Calculated properties

[an estimate of Ce³⁺'s light (PBEsol ΔSCF and a learned potential's force constants)] tetragonal Cs₃I₆La (P4₂/m, No. 84): estimated Ce³⁺ Stokes shift = 0.14 eV, est. emission FWHM per band (Ce³⁺ doublet, 300 K) = 141 meV
[an estimate of Ce³⁺'s light (PBEsol ΔSCF and a learned potential's force constants)] pyrochlore Hf₂La₂O₇ (Fd-3m, No. 227): estimated Ce³⁺ Stokes shift = 0.14 eV, est. emission FWHM per band (Ce³⁺ doublet, 300 K) = 152 meV
[an estimate of Ce³⁺'s light (r²SCAN+U ΔSCF and a learned potential's force constants)] rhombohedral FGdO (R-3m, No. 166): estimated Ce³⁺ Stokes shift = 0.32 eV, est. emission FWHM per band (Ce³⁺ doublet, 300 K) = 241 meV
[an estimate of Ce³⁺'s light (r²SCAN+U ΔSCF and a learned potential's force constants)] tetragonal La₂MgO₂Se₂ (P-4m2, No. 115): estimated Ce³⁺ Stokes shift = 0.38 eV, est. emission FWHM per band (Ce³⁺ doublet, 300 K) = 255 meV
[an estimate of Ce³⁺'s light (PBEsol ΔSCF and a learned potential's force constants)] rhombohedral BrFHLa (R-3m, No. 166): estimated Ce³⁺ Stokes shift = 0.59 eV, est. emission FWHM per band (Ce³⁺ doublet, 300 K) = 365 meV
[an estimate of Ce³⁺'s light (PBEsol ΔSCF and a learned potential's force constants)] CaWO4 (I41/a): estimated Ce³⁺ Stokes shift = 0.42 eV, est. emission FWHM per band (Ce³⁺ doublet, 300 K) = 289 meV
[an estimate of Ce³⁺'s light (r²SCAN+U ΔSCF and a learned potential's force constants)] orthorhombic B₂BaGa₂O₇ (Cmcm, No. 63): estimated Ce³⁺ Stokes shift = 0.09 eV, est. emission FWHM per band (Ce³⁺ doublet, 300 K) = 120 meV
[an estimate of Ce³⁺'s light (r²SCAN+U ΔSCF and a learned potential's force constants)] cubic Ac₃Al₅O₁₂ (Ia-3d, No. 230): estimated Ce³⁺ Stokes shift = 0.29 eV, est. emission FWHM per band (Ce³⁺ doublet, 300 K) = 232 meV
[an estimate of Ce³⁺'s light (r²SCAN+U ΔSCF and a learned potential's force constants)] hexagonal Al₁₁LaMgO₁₉ (P6₃mc, No. 186): estimated Ce³⁺ Stokes shift = 0.48 eV, est. emission FWHM per band (Ce³⁺ doublet, 300 K) = 282 meV
[an estimate of Ce³⁺'s light (PBEsol ΔSCF and a learned potential's force constants)] monoclinic Ca₃HfO₉Si₂ (P2₁/c, No. 14): estimated Ce³⁺ Stokes shift = 0.20 eV, est. emission FWHM per band (Ce³⁺ doublet, 300 K) = 182 meV
[an estimate of Ce³⁺'s light (r²SCAN+U ΔSCF and a learned potential's force constants)] double perovskite La₂MgO₆Sn: estimated Ce³⁺ Stokes shift = 0.64 eV, est. emission FWHM per band (Ce³⁺ doublet, 300 K) = 311 meV